Within DFT-PBEsol, monoclinic Au4V [C2/m] (+1% biaxial strain parallel to (100)) is found to have a volume of 16.5 Å³/atom.
Experiment gives InSb (F-43m) a volume of 34.12 Å³/atom (diffraction). Within DFT-PBEsol, InSb-I is found to have a volume of 34.3 Å³/atom.